BaAuAg in C2/m, -1.5% uniaxial deformation along [100] by DFT (PBEsol) -> atomic volume 27 Å^3/atom
Zr2NbSnS8 in P2/m by r2SCAN+D3(BJ) -> atomic volume 22 Å^3/atom
Ag2CdZn3Ga2S8 in P1, pressurized to 2 GPa by DFT (r2SCAN) -> conduction-band effective mass 0.19 m0
Cd2ZnS3 in Cc by r2SCAN0 -> calculated minimum direct band gap 3.464 eV
Al3BN4 in R3m by CAM-B3LYP -> calculated minimum direct band gap 8.661 eV
cubic perovskite SrVO3 by revTPSS (remark: doubtful) -> atomic volume 11 Å^3/atom; vs experiment: volume = 11.35 Å³/atom (diffraction)
Sn5C3Ge2 in P3m1 by DFT (r2SCAN) -> atomic volume 21 Å^3/atom
NpIr2 in R-3m by DFT (PBEsol) -> crystal density 20.03 g/cm3, average nearest-neighbor distance 2.775 Å, unit cell dimension a 5.254 Å, c-axis lattice parameter 12.93 Å, mean distance between the iridium site and the 6 closest atoms 2.631 Å
AgCd2AlSe4 in Amm2 by r2SCAN+D3(BJ) (remark: doubtful: it includes the strain energy of another functional's geometry) -> energy relative to the I-42m ordering 94.94 meV atom⁻¹
Mg2Cd3ZnS6 in P2/m, -1% uniaxial deformation along [001] by DFT (r2SCAN) -> strain energy 0.706 meV atom⁻¹, σ (uniaxial, tension positive) -0.965 GPa
TiZr3SiGe in P-6m2 by mBEEF -> DOS within ~0.2 eV of EF 0.287 states/eV per atom
TlPbBr3 in Pm-3m by hybrid DFT (HSE06) -> calculated minimum direct band gap 2.248 eV, ΔE relative to Pnma 85.95 meV atom⁻¹
alpha-O in C2/m, pressurized to 3 GPa by HSE06+D3 -> total magnetic moment per atom 1.0 Bohr magnetons per atom
Ni3Ag6InSb in Cm, -1% uniaxial strain along [010] by hybrid DFT (HSE06) -> calculated electronic band gap 0.0 eV
Ge2Si3 in Imma, +2% biaxial strain parallel to (010) by DFT (r2SCAN) (remark: doubtful) -> conduction-band effective mass 0.27 m0
CH7Ga3O in P-1, (010) biaxial strain, ε∥ = -3.6%, ε⊥ = 0 by r2SCAN+D3(BJ) (remark: doubtful) -> conduction-band effective mass 1.14 m0
KSrAs in P4/nmm by DFT (PBEsol) -> stiffness matrix element C13 15.88 GPa, stiffness matrix element C33 32.04 GPa, stiffness matrix element C44 1.22 GPa, median of the optical transition energies 3.287 eV, Poisson's ratio νH in the Hill approximation 0.374
TlMnF3 in Pm-3m, -1% uniaxial deformation along [001] by MACE-MPA-0 (machine-learned potential) -> strain energy 0.362 meV atom⁻¹, σ (uniaxial, tension positive) -0.722 GPa
CaSbAsO6 in P-31m by DFT (r2SCAN) -> atomic volume 13 Å^3/atom
In6Te2Se3S in P3m1 by HSE06+D3(BJ) -> atomic volume 29 Å^3/atom
C6H8Cl2N2Ni in P2/c by rSCAN (remark: doubtful: it includes the strain energy of another functional's geometry) -> formation energy -0.3 eV per atom
Cu5Sn in C2/m by DFT (LDA) -> DOS within ~0.2 eV of EF 0.261 states/eV per atom
La2BiTe in Cmme by DFT (PBEsol) -> formation energy -1.4 eV per atom
CaGaAsO in P63mc, +1.5% [0001]/[1-100] shear strain by r2SCAN+D4 -> calculated electronic band gap 2.1 eV